Al₂FeMn in I-4m2, #119, Zn_Al (site 2 of 2), 1 out of 18 by r2SCAN meta-GGA => lattice constant a 3.666 Å, lattice constant c 7.944 Å, mean distance from the doped site to its 12 nearest neighbours 2.664 Å, change in volume per atom 0.149 %
Lu6RuO12 in R-3 by r2SCAN meta-GGA => lattice constant a 9.556 Å, lattice constant c 9.090 Å
Co2HfSi2 in I4/mmm, Bi substituting for Si, 25% Bi by DFT (PBEsol) => lattice constant a 3.796 Å, lattice constant c 10.04 Å, mean distance from the doped site to its 5 nearest neighbours 2.507 Å, change in volume per atom 11.52 %
ZnPd₂Ti in I4/mmm, #139, vanadium replacing titanium, 1 out of 8 by r2SCAN meta-GGA => lattice constant a 3.945 Å, lattice constant c 7.460 Å, mean distance from the doped site to its 12 nearest neighbours 2.739 Å, change in volume per atom -0.139 %
AlGa₄InP₆ in C2, #5 by r2SCAN meta-GGA => lattice constant a 5.528 Å, lattice constant b 16.58 Å, lattice constant c 5.536 Å
Po2Bi2Se in C2/m by r2SCAN+D3(BJ) => lattice constant a 7.566 Å, lattice constant b 4.369 Å, lattice constant c 10.61 Å, density 8.915 g/cm³, mean distance to the nearest neighbour 3.110 Å, mean distance from Bi to its 6 nearest neighbours 3.112 Å
Li₂GeF₆ in P4₂/mnm, #136, Pb_Li, 1 out of 8 by r2SCAN meta-GGA => lattice constant a 4.805 Å, lattice constant c 9.326 Å, mean distance from the doped site to its 6 nearest neighbours 2.469 Å, change in volume per atom 17.61 %
Cr₂CaSe₄ in P2/m, #10, Ti_Cr (site 2 of 2), 1 out of 8 by r2SCAN meta-GGA => lattice constant a 6.381 Å, lattice constant b 3.804 Å, lattice constant c 6.985 Å, mean distance from the doped site to its 6 nearest neighbours 2.604 Å, change in volume per atom 0.780 %
TiO in P-62m, #189, Pb_Ti (3-fold site), 1 out of 18 by r2SCAN meta-GGA => lattice constant a 5.062 Å, lattice constant c 2.847 Å, mean distance from the doped site to its 3 nearest neighbours 2.303 Å, change in volume per atom 2.672 %
ScFeCo2Sb2 in Pmn21 by DFT (PBEsol) => lattice constant a 4.174 Å, lattice constant b 8.192 Å, lattice constant c 5.876 Å, density 7.639 g/cm³, mean distance to the nearest neighbour 2.446 Å, shortest distance between two atoms 2.364 Å
La2Pd3AgP4 in P-4m2, As substituting for P (site 3 of 3), 12.5% As by r2SCAN meta-GGA => lattice constant a 4.385 Å, lattice constant c 9.726 Å, mean distance from the doped site to its 5 nearest neighbours 2.655 Å, change in volume per atom 1.235 %
Zn₂Cd₂SeTe₃ in P-4m2, #115, Br_Te (next to 4 Cd), 1 out of 12 by r2SCAN meta-GGA => lattice constant a 4.388 Å, lattice constant c 12.61 Å, mean distance from the doped site to its 4 nearest neighbours 2.883 Å, change in volume per atom 0.641 %
Al₈N₇P in Cm, #8, As_N (site 1 of 7), 1 out of 14 by r2SCAN meta-GGA => lattice constant a 21.74 Å, lattice constant b 3.249 Å, lattice constant c 5.676 Å, mean distance from the doped site to its 4 nearest neighbours 2.242 Å, change in volume per atom 5.702 %
IrFeYSi₂ in I-4m2, #119, Mn_Fe, 1 out of 5 by r2SCAN meta-GGA => lattice constant a 4.008 Å, lattice constant c 9.826 Å, mean distance from the doped site to its 4 nearest neighbours 2.472 Å, change in volume per atom 0.848 %
C40 CrSi₂ in P6₂22, #180, Cd_Si, doped with 4.17% cadmium by r2SCAN meta-GGA => lattice constant a 4.417 Å, lattice constant c 6.328 Å, mean distance from the doped site to its 10 nearest neighbours 2.595 Å, change in volume per atom 2.576 %
AlCo₂Ta₂Sb in I-42d, #122 by r2SCAN meta-GGA => lattice constant a 5.818 Å, lattice constant c 11.63 Å
LiYW2O8 in P2/c by r2SCAN meta-GGA => lattice constant a 4.974 Å, lattice constant b 5.889 Å, lattice constant c 10.89 Å [lab value: a = 5.004 Å (single crystal, 300 K, single-crystal X-ray diffraction, on the paper's own axes)]
karrooite (Ti₂MgO₅), Ga_Mg, 1 out of 6 by r2SCAN meta-GGA => lattice constant a 3.727 Å, lattice constant b 9.718 Å, lattice constant c 10.04 Å, mean distance from the doped site to its 6 nearest neighbours 2.030 Å, change in volume per atom 0.100 %
chalcopyrite AlAgSe₂, Be_Al, 1 out of 8 by r2SCAN meta-GGA => lattice constant a 5.970 Å, lattice constant c 10.84 Å, mean distance from the doped site to its 4 nearest neighbours 2.242 Å, change in volume per atom -1.947 %
Al₄CuNiPt₂ in P4mm, #99 by r2SCAN meta-GGA => lattice constant a 2.960 Å, lattice constant c 12.21 Å, density 9.627 g/cm³, mean distance to the nearest neighbour 2.568 Å, mean distance from Pt to its 8 nearest neighbours 2.647 Å
zinc-blende ZnTe, Na_Zn, 1 out of 16 by DFT (PBEsol) => lattice constant a 6.101 Å, mean distance from the doped site to its 4 nearest neighbours 2.873 Å, change in volume per atom 1.762 %
Cd₃Mg₃S₂Te₄ in P1, #1, Bi_Te (site 3 of 4), 1 out of 12 by r2SCAN meta-GGA => lattice constant a 4.377 Å, lattice constant b 8.925 Å, lattice constant c 9.883 Å, mean distance from the doped site to its 4 nearest neighbours 2.840 Å, change in volume per atom 0.329 %
Sn2Si5 in C2/m by HSE06 hybrid DFT => lattice constant a 17.70 Å, lattice constant b 4.067 Å, lattice constant c 9.977 Å, density 3.766 g/cm³, mean distance to the nearest neighbour 2.411 Å, β of the conventional cell 111.9 °
famatinite-type Cu₃AsSe₄, Cr_As, 1 out of 4 by r2SCAN meta-GGA => lattice constant a 5.537 Å, lattice constant c 11.07 Å, mean distance from the doped site to its 4 nearest neighbours 2.378 Å, change in volume per atom -0.961 %
TaWIr3Co3 in Amm2, Mn substituting for Ir (site 1 of 2), 1 in 12 by r2SCAN meta-GGA => lattice constant a 4.271 Å, lattice constant b 5.378 Å, lattice constant c 9.145 Å, mean distance from the doped site to its 12 nearest neighbours 2.618 Å, change in volume per atom -0.865 %
La2ScPdO6 in C2/m, F substituting for O (4-fold site), 1 in 18 by r2SCAN meta-GGA => lattice constant a 10.34 Å, lattice constant b 5.542 Å, lattice constant c 5.622 Å, mean distance from the doped site to its 2 nearest neighbours 2.162 Å, change in volume per atom 2.567 %
ordered Sr₀.₅Ca₀.₅Ag, (110)-cut slab, ~11 Å thick by DFT (PBEsol) => lattice constant a 5.307 Å, lattice constant b 7.420 Å, mean distance to the nearest neighbour 3.033 Å, height between the outermost atoms 8.312 Å
Sn₂Pb₄S₃Se₃ in Pmm2, #25, Bi_Sn (next to 4 S and 2 Se), 1 out of 4 by r2SCAN meta-GGA => lattice constant a 4.309 Å, lattice constant b 6.030 Å, lattice constant c 12.66 Å, mean distance from the doped site to its 6 nearest neighbours 2.933 Å, change in volume per atom 0.054 %
Mg2RhGa in P63/mmc, Si substituting for Ga, 1 in 8 by r2SCAN meta-GGA => lattice constant a 4.287 Å, lattice constant c 8.751 Å, mean distance from the doped site to its 3 nearest neighbours 2.374 Å, change in volume per atom -0.456 %
ZnPdNa₂O₄ in P2/m, #10 by DFT (PBEsol) => lattice constant a 5.405 Å, lattice constant b 3.062 Å, lattice constant c 5.559 Å, density 5.389 g/cm³, mean distance to the nearest neighbour 2.119 Å, β of the conventional cell 109.3 °
Bi₃AsS₆ in Cmc2₁, #36 by HSE06 hybrid DFT => lattice constant a 10.89 Å, lattice constant b 13.69 Å, lattice constant c 7.084 Å
TaNbInC in P-6m2, W substituting for Ta, 1 in 8 by r2SCAN meta-GGA => lattice constant a 3.161 Å, lattice constant c 14.41 Å, mean distance from the doped site to its 3 nearest neighbours 2.148 Å, change in volume per atom -0.542 %